[PBE] SnSi4C5 in R3m, neutral Sn interstitial, 30-atom cell, from the pure elements: defect formation energy = 9.12 eV
[MACE-MPA-0 (machine-learned potential)] HfSnGe2O8 in Cmm2, orthorhombic, neutral antisite Hf on the Ge sublattice (site 2 of 2), 24-atom cell, chemical potentials of the pure elements: defect formation energy = -5.60 eV
[MACE-MPA-0 (machine-learned potential)] ordered ZnS0.5Se0.5 in R3m, rhombohedral, neutral interstitial H atom, 28-atom cell, chemical potentials of the pure elements: defect formation energy = 1.17 eV
[PBEsol] alumina (Al2O3) in R3m, rhombohedral, (11-20) surface, 7.5 Å thick film: electron affinity = 3.52 eV [lab value: Al2O3 (phase not stated): electron affinity 1.92 eV]
[PBEsol] barium aluminum silicide Ba3Al2Si2 in Immm, orthorhombic, (100) surface, 6.4 Å thick film: ⟨dNN⟩ = 2.859 angstrom, slab thickness between the outermost nuclei = 4.607 angstrom, separation of the closest pair of atoms = 2.416 angstrom
[PBE] ordered Ge0.5Si0.5O2 (010) in P21/c, monoclinic, 4.4 Å thick film: ⟨dNN⟩ = 1.753 angstrom, slab thickness between the outermost nuclei = 4.068 angstrom, separation of the closest pair of atoms = 1.712 angstrom
[PBE] FeB-type titanium monosilicide in Pnma, orthorhombic: a-axis length = 6.532 angstrom, lattice parameter b = 3.648 angstrom, unit-cell edge length c = 5.007 angstrom, density = 4.228 g/cc, ⟨dNN⟩ = 2.487 angstrom, separation of the closest pair of atoms = 2.406 angstrom [lab value: a = 6.55, b = 3.64, c = 4.99 Å (published cell of synthetic TiSi, on the paper's own axes), density 4.24 g/cm³ (yeite, FeB type, single crystal, calculated from EBSD cell and empirical formula)]
[r2SCAN+D4] selenium (Se) in P3121, trigonal, neutral interstitial Li atom, 27-atom cell, chemical potentials of the pure elements (remark: doubtful: it includes the strain energy of another functional's geometry): defect formation energy = -0.45 eV
[PBE] Fe2Co3 in I4/mmm, Zn substituting for Fe, 25% Zn: a-axis length = 2.831 angstrom, unit-cell edge length c = 14.31 angstrom, mean distance between the dopant and its 8 nearest neighbours = 2.488 angstrom, change in average atomic volume = 0.888 %
[PBEsol] boron phosphide (BP) in Imm2, orthorhombic, substitutional As on the P site, -1.2% (110) epitaxial strain, dopant fraction 1/16: a-axis length = 3.159 angstrom, lattice parameter b = 3.223 angstrom, unit-cell edge length c = 4.467 angstrom, mean distance between the dopant and its 4 nearest neighbours = 2.024 angstrom, change in average atomic volume = 0.462 %
[PBEsol] ordered K0.5Rb0.5MnF3 in Fm-3m, cubic (remark: not the ground state): maximum atom-resolved spin moment = 4.462 Bohr magnetons, Hill-averaged shear modulus GH = 31.97 GPa, Young's modulus (Voigt–Reuss–Hill average) = 84.02 GPa, highest Γ-point phonon frequency of the simulation cell = 502.5 1/cm, ΔH_mix relative to RbMnF3 (Pm-3m) and KMnF3 (Pm-3m) = 0.731 meV atom⁻¹, ν (Hill average) = 0.314
[r²SCAN] Zr3Ga2 in P4/mbm, (100) surface, 7.3 Å film: WF = 3.77 eV
[rev-vdW-DF2] ZrSSe in P3m1, trigonal, 2D sheet, 2L (remark: doubtful): ionization potential (IP) = 5.97 eV
[revPBE] Ru-Ir compound RuIr in C2/m, monoclinic, (100) surface, 17.5 Å thick film (remark: doubtful: it includes the strain energy of another functional's geometry): surface energy σ = 2.28 J/m^2
[optB88-vdW] CdTaVO6 in Cm (remark: doubtful: the cell and its end members may not have kept one structure): ΔH_mix relative to CdV2O6 (C2/m) and CdTa2O6 (C2/m) = 12.33 meV atom⁻¹
[PBE+D3(BJ)] ordered GaTe0.5Se0.5 in P-6m2, hexagonal, substitutional Bi on the Te site, substitution level 1/8: a-axis length = 3.920 angstrom, mean distance between the dopant and its 3 nearest neighbours = 2.737 angstrom, change in average atomic volume = -0.336 %
[PBEsol] ordered Sn0.5Ge0.25Si0.25O2 in I-4, tetragonal: density = 6.395 g/cc, ⟨dNN⟩ = 1.787 angstrom, a-axis length = 4.757 angstrom, unit-cell edge length c = 10.70 angstrom, mean separation ⟨d⟩ between tin and its 8 closest neighbors = 2.199 angstrom
[PBE] TaSiC2 in P3m1, Al substituting for Si (site 2 of 3), 1 in 12 (remark: doubtful): mean density of states in a window of roughly ±0.4 eV centred on EF = 0.229 states/eV per atom
[HSE06] ordered AlP0.8As0.2 (100) in I-4, tetragonal, 13.2 Å thick film: electron affinity = 4.42 eV
[PBEsol] ordered NiP0.5As0.5 in C2/m, monoclinic, neutral antisite As on the P sublattice, periodic cell with 32 atoms: average outward displacement of the defect's nearest neighbors = 0.114 angstrom, largest host-atom relaxation distance = 0.187 angstrom
[r2SCAN+D4] In6TeSe3S2, 2D sheet (remark: doubtful): electron affinity = 4.32 eV
[PBEsol] rhenium ruthenium boride ReRuB4 in P-6m2, hexagonal: mean density of states in a window of roughly ±0.4 eV centred on EF = 0.199 states/eV per atom
[PET-OMat-S (machine-learned potential)] ordered Hg0.5Zn0.5S in P3m1, trigonal: formation energy per atom = -0.43 eV/atom
[PBEsol] Ni-Cu-Al compound NiCu2Al3, (10-10)-cut slab, roughly 7 Å in thickness, a {211} face of the cubic parent, outermost aluminum substituted with cobalt: magnetic moment per atom = 0.17 μB per atom